Simulation summary

Mn<sub>5</sub>Co<sub>3</sub>N<sub>2</sub> [Pmm2], [010]–[100] shear strain: +1.2%
functional: LDA
remark: doubtful
nearest-neighbor distance averaged over all atoms: 1.960 Å
minimum first-shell coordination distance d<sub>min</sub> of N: 1.810 Å
longest N–neighbour distance in the first coordination sphere: 1.850 Å

cubic Cs3AlF6 [Fm-3m], +1% uniaxial strain along [110]
functional: r²SCAN
wavenumber of the lowest-lying optical phonon at the Brillouin zone centre (negative if imaginary): -38.11 cm^-1
mean clamped-ion dielectric constant: 2.206
direction-averaged n(0): 1.485

trigonal GeSb<sub>2</sub>Te<sub>4</sub>
functional: rVV10
elastic constant C<sub>33</sub>: 45.64 GPa
elastic constant C<sub>44</sub>: 27.33 GPa

Ru<sub>2</sub>P [Fm-3m]
functional: LDA
DOS near E<sub>F</sub> (about ±0.2 eV): 1.221 states/eV per atom
average Fermi velocity: 5.118 10⁵ m/s
modulus of rigidity (Hill average): 62.28 GPa
E<sub>VRH</sub>: 174.0 GPa
elastic constant C<sub>11</sub>: 477.5 GPa
elastic constant C<sub>12</sub>: 184.2 GPa

CsTlSnF<sub>6</sub> [P3m1]
functional: GGA-PBEsol
wavenumber of the lowest-lying optical phonon at the Brillouin zone centre (negative if imaginary): 25.45 cm^-1

SnZnO<sub>2</sub> [P4/nmm]
functional: rev-vdW-DF2
volume: 17 Å³ per atom

In<sub>3</sub>GaN<sub>4</sub> [P3m1], (0001) in-plane biaxial strain of +1.5%, no out-of-plane cell relaxation
functional: GGA-PBEsol
calculated bandgap energy: 0.0 eV

GaAlCO [P3m1], uniaxial [0001] strain of +1.2%
functional: LAK
DOS near E<sub>F</sub> (about ±0.2 eV): 0.048 states/eV per atom

B2 BeTi
functional: PET-OMat-S (machine-learned potential)
remark: without LO-TO splitting
ω<sub>max</sub>(Γ): 474 cm^-1

ZrNCl, 2D sheet, uniaxial strain ε<sub>yy</sub> = -0.75%, y in-plane and ⊥ shortest lattice vector
functional: r²SCAN
ionization potential (IP): 6.9 eV

hexagonal Laves phase CaMg<sub>2</sub>
functional: MACE-MPA-0 (machine-learned potential)
formation energy per atom: -0.1 eV/atom
measured: formation enthalpy -39.42 kJ/mol (acid solution calorimetry)

BaMn<sub>2</sub>Sb<sub>2</sub> [I4/mmm]
functional: r²SCAN
total magnetic moment per atom: 0.0 μ_B/atom